First-principles data

EAM (force field) run on ordered W0.5Mo0.5 (Cmmm, no. 65), under uniaxial strain of +1.5% in the [001] direction finished: mean atomic volume = 15.9 Å³ per atom
r2SCAN+D3(BJ) run on ordered Mg0.6Zn0.4O (R-3m, no. 166) finished: mean atomic volume = 9.3 Å³ per atom
PET-OMat-S (machine-learned potential) run on wurtzite-derived zinc silicon nitride, under an applied pressure of 15 GPa finished: mean atomic volume = 9.9 Å³ per atom
GGA-PBE run on HgNaHBr2 (Pmmm, no. 47), under an applied pressure of 5 GPa finished: mean atomic volume = 20.9 Å³ per atom
GGA-PBEsol run on ZrSi2C3 (I-4m2) finished: mean atomic volume = 12.2 Å³ per atom
GGA-PBE run on WTiO5 (Pmma, no. 51) finished: mean atomic volume = 12.1 Å³ per atom
GGA-PBE run on InMoTa2 (Fm-3m, no. 225) finished: mean atomic volume = 18.2 Å³ per atom
r²SCAN run on GaInO3 (Cm, no. 8), biaxially strained by -2.4% in the (010) plane finished: mean atomic volume = 11.7 Å³ per atom; vs experiment: unstrained GaInO3 (P63/mmc): volume = 11.42 Å³/atom (diffraction)
GGA-PBE run on CdRuPBi (R3m, no. 160) finished: mean atomic volume = 22.1 Å³ per atom
GGA-PBE run on Sn2RbNaI6 (P4/mmm, no. 123) finished: mean atomic volume = 49.0 Å³ per atom
PET-OMat-S (machine-learned potential) run on Ga3As2Sb (P3m1, no. 156) finished: mean atomic volume = 25.9 Å³ per atom
PET-OMAD-S (machine-learned potential) run on NbTaLi2O6 (R3, no. 146) finished: mean atomic volume = 10.5 Å³ per atom
MACE-MPA-0 (machine-learned potential) run on Cs2SbCl6 (I41/amd, no. 141), biaxially strained by -1.5% in the (100) plane finished: mean atomic volume = 35.8 Å³ per atom
CHGNet 0.3.0 (machine-learned potential) run on Fe2Y2O3S3 (P-4m2, no. 115) finished: mean atomic volume = 17.0 Å³ per atom
GGA-PBE run on Pd3Pt5 (I4/mmm) finished: mean atomic volume = 15.5 Å³ per atom
PET-OMAD-S+D3(BJ) (machine-learned potential) run on Sb2Te3 (R-3m) finished: mean atomic volume = 29.6 Å³ per atom; vs experiment: volume = 31.24 Å³/atom (diffraction)
GGA-PBEsol run on SnSi5Ge6 (Pmm2, no. 25) finished: mean atomic volume = 22.3 Å³ per atom
LDA run on ordered Sn0.25Si0.75O2 (C2, no. 5) finished: mean atomic volume = 13.5 Å³ per atom
r²SCAN run on AlLuSc2O6 (P-6m2, no. 187) finished: mean atomic volume = 11.9 Å³ per atom
r2SCAN+rVV10 run on α-manganese monosulfide, under an applied pressure of 12 GPa (remark: not the ground state) finished: mean atomic volume = 15.3 Å³ per atom; vs experiment: MnS (Fm-3m) at ambient pressure: volume = 17.82 Å³/atom (diffraction)
r²SCAN run on HgPbAsBr (R3m, no. 160) finished: mean atomic volume = 36.7 Å³ per atom
SevenNet-0 (machine-learned potential) run on copper metasilicate (Imm2, no. 44) finished: mean atomic volume = 8.9 Å³ per atom; vs experiment: CuSiO3 (R-3): volume = 15.50 Å³/atom (diffraction)
GGA-PBE run on FePr3GeSi (Pnma, no. 62) finished: mean atomic volume = 25.0 Å³ per atom
r²SCAN run on GeSi3O8 (C2), -1% biaxial strain in the (001) plane finished: mean atomic volume = 14.1 Å³ per atom
PET-OMAD-S (machine-learned potential) run on ScCuCs2Cl6 (P-3m1, no. 164) finished: mean atomic volume = 26.9 Å³ per atom
GGA-PBEsol run on BAlNSb (Pmm2), at 3 GPa finished: mean atomic volume = 13.9 Å³ per atom
GGA-PBE run on Sn2Cs2Cl3Br3 (P-4m2, no. 115) finished: mean atomic volume = 38.6 Å³ per atom
GFN1-xTB (tight binding) run on ordered In0.75Al0.25N (Cm, no. 8) finished: mean atomic volume = 16.1 Å³ per atom
PET-OMAD-S (machine-learned potential) run on Sc5In2N7 (Immm), -1.6% uniaxial strain along [100] finished: mean atomic volume = 11.4 Å³ per atom
GGA-PBEsol run on CaBGeO (P4/nmm, no. 129) finished: mean atomic volume = 13.9 Å³ per atom
PET-OMat-S (machine-learned potential) run on ScGaAl2N4 (P4mm) finished: mean atomic volume = 9.7 Å³ per atom
LDA run on spinel CdCr2Se4 (Fd-3m) finished: mean atomic volume = 21.2 Å³ per atom; vs experiment: volume = 22.07 Å³/atom (diffraction)